## AuLa (Cmcm, no. 63)
DFT (r2SCAN) results
average DOS within approximately ±0.2 eV of the Fermi level: 0.673 states/eV per atom
average Fermi velocity: 4.758 10⁵ m/s

## AlGa<sub>5</sub>P<sub>3</sub>As<sub>3</sub> (Pm, no. 6), +1.2% equibiaxial strain in (010)
PBE0@PBE results
theoretical minimum vertical band gap: 2.199 eV

## CoSc<sub>3</sub>BC<sub>3</sub> (Cm, no. 8), uniaxially strained by +1.5% along [100]
DFT (PBE) results
longest Co bond length in the first coordination shell: 2.211 angstrom
mean transverse normal strain: -0.339 %

## Al<sub>2</sub>WTi (Pmmm, no. 47)
DFT (r2SCAN) results
cell volume per atom: 15 Å³ per atom

## ordered InP<sub>0.5</sub>Sb<sub>0.5</sub> (R-3m, no. 166)
DFT (PBEsol) results
cell volume per atom: 24 Å³ per atom

## Ba2CaTi3O9 (Cmmm), +2.4% shear strain between [001] and [100]
DFT (PBEsol) results
remark: doubtful: the result may have an error that comes from the set-up or the analysis
electron effective mass m*: 0.56 m_0

## CdY<sub>2</sub>P<sub>2</sub>Br<sub>2</sub> (R3m, no. 160), +1.5% equibiaxial strain in (0001)
DFT (r2SCAN) results
strain energy: 3.478 meV per atom
average in-plane stress (σ<sub>xx</sub> + σ<sub>yy</sub>)/2 (tensile > 0): 1.309 GPa

## PbSi<sub>2</sub>N<sub>4</sub> (P2<sub>1</sub>/m, no. 11)
GFN1-xTB (tight binding) results
hole eff. mass (directional harmonic avg.): 1.350 m_0
Voigt–Reuss–Hill shear modulus: 44.14 GPa
E<sub>VRH</sub>: 116.0 GPa
ν (Hill average): 0.314
speed of sound (longitudinal, polycrystalline): 5.433 km/s

## ordered Ti<sub>0.25</sub>Zr<sub>0.75</sub>O<sub>2</sub> (I4/mmm, no. 139)
DFT (PBE) results
mass density: 5.792 g/cm3
mean nearest-neighbour (NN) spacing: 2.159 angstrom
lattice parameter along the a axis: 5.052 angstrom
unit-cell parameter c: 10.10 angstrom
average of the 8 shortest interatomic distances from the Ti site: 2.145 angstrom

## PbFe2SnO6 (P4/mmm)
PET-OMat-S (machine-learned potential) results
bulk elastic modulus: 141 GPa

## hcp titanium
CHGNet 0.3.0 (machine-learned potential) results
bulk elastic modulus: 82 GPa
experiment: bulk modulus = 104 GPa (293 K)

## Sn<sub>3</sub>Sb<sub>4</sub> (P6<sub>3</sub>/m, no. 176)
DFT (PBEsol) results
formation energy: 0.1 eV per atom

## TaBiSr<sub>2</sub>O<sub>6</sub> (R-3, no. 148), +3% equibiaxial strain in (0001)
optB88-vdW results
strain energy: 22.48 meV per atom
average in-plane stress (σ<sub>xx</sub> + σ<sub>yy</sub>)/2 (tensile > 0): 7.686 GPa

## ordered In<sub>0.2</sub>Ga<sub>0.6</sub>Al<sub>0.2</sub>N (Cm, no. 8)
SevenNet-l3i5+D3(BJ) (machine-learned potential) results
bulk elastic modulus: 166 GPa

## ordered SrTi<sub>0.5</sub>Zr<sub>0.5</sub>O<sub>3</sub> (P4/mmm, no. 123)
DFT (PBEsol) results
cell volume per atom: 13 Å³ per atom

## AuInO (Cmme, no. 67)
PBE+D3 results
remark: doubtful: it relaxed to a cell whose proportions differ from the given one's by over 8%
average DOS within approximately ±0.4 eV of the Fermi level: 0.121 states/eV per atom

## calcium orthogermanate (Pbam, no. 55)
MACE-MPA-0 (machine-learned potential) results
formation energy: -2.6 eV per atom

## K2WO4 (C2/m), -0.8% biaxial strain in the (001) plane
DFT (PBEsol) results
remark: without LO-TO splitting
ω<sub>max</sub>(Γ): 926 cm-1
experiment: unstrained K2WO4 (C2/m): highest zone-centre phonon = 927 cm⁻¹ (powder, Raman spectroscopy)

## Te<sub>2</sub>GeO<sub>6</sub> (P2<sub>1</sub>/c, no. 14), uniaxially strained by +2% along [001]
DFT (PBEsol) results
cell volume per atom: 15 Å³ per atom
experiment: unstrained Te2GeO6 (P21/c): volume = 14.81 Å³/atom (293 K, diffraction)

## Cu2O (Pn-3m), +1.6% biaxial strain in the (001) plane
CHGNet 0.3.0 (machine-learned potential) results
strain energy: 0.521 meV per atom
average in-plane stress (σ<sub>xx</sub> + σ<sub>yy</sub>)/2 (tensile > 0): 0.283 GPa

## ordered Si<sub>0.5</sub>Ge<sub>0.5</sub> (C2/c, no. 15)
DFT (PBEsol) results
relative energy vs. Pmma ordering: -3.110 meV per atom

## Al2TaNbO8 (Cm), +0.75% biaxial strain in the (001) plane
DFT (PBE) results
theoretical minimum vertical band gap: 3.810 eV

## tin diselenide, two-dimensional crystal
PET-OMAD-S (machine-learned potential) results
remark: without LO-TO splitting
ω<sub>max</sub>(Γ): 256 cm-1

## SnSiO4 (C2), +3% biaxial strain in the (010) plane, other dimensions held
DFT (LDA) results
remark: doubtful
hole eff. mass (directional harmonic avg.): 5.896 m_0

## ZrSnO<sub>3</sub> (R3m, no. 160), +0.5% equibiaxial strain in (0001)
DFT (r2SCAN) results
lowest q = 0 optical phonon frequency ν<sub>opt</sub> (minus sign if imaginary): 148.7 cm-1
average high-frequency dielectric constant: 5.339
n<sub>avg</sub> (long-wavelength limit, mean over directions): 2.311
Δn (n<sub>e</sub> − n<sub>o</sub>): -0.111

## ordered In<sub>0.5</sub>Ga<sub>0.5</sub>P<sub>0.5</sub>Sb<sub>0.5</sub> (Pmm2, no. 25), -2.4% equibiaxial strain in (001)
PET-OMAD-S+D3(BJ) (machine-learned potential) results
remark: without LO-TO splitting
ω<sub>max</sub>(Γ): 326 cm-1

## Cd3ZnS3Se (Ima2)
DFT (LDA) results
remark: doubtful: it includes the strain energy of another functional's geometry
relative energy vs. R3m ordering: 1.079 meV per atom

## L12 TaRh3 (Pm-3m)
DFT (PBEsol) results
average DOS within approximately ±0.2 eV of the Fermi level: 0.554 states/eV per atom
average Fermi velocity: 5.106 10⁵ m/s

## cubic boron nitride, uniaxially strained by +3% along [111]
DFT (PBEsol) results
theoretical electronic band gap: 4.2 eV
experiment: unstrained BN (zincblende, F-43m): band gap = 6.4 eV (300 K)

## CuRuTaTi (F-43m, no. 216), -1.6% equibiaxial strain in (001)
DFT (PBE) results
mass density: 10.74 g/cm3
mean nearest-neighbour (NN) spacing: 2.704 angstrom
shortest Cu nearest-neighbour distance: 2.704 angstrom
longest Cu bond length in the first coordination shell: 2.704 angstrom
ε<sub>⊥</sub> (normal to the (001) plane): 3.078 %

## hexagonal lanthana (P-3m1, no. 164)
DFT (PBEsol) results
remark: doubtful
hole eff. mass (directional harmonic avg.): 1.976 m_0

## Mo<sub>6</sub>C<sub>5</sub> (C2/m, no. 12)
DFT (PBEsol) results
shortest C nearest-neighbour distance: 1.997 angstrom
longest C bond length in the first coordination shell: 2.199 angstrom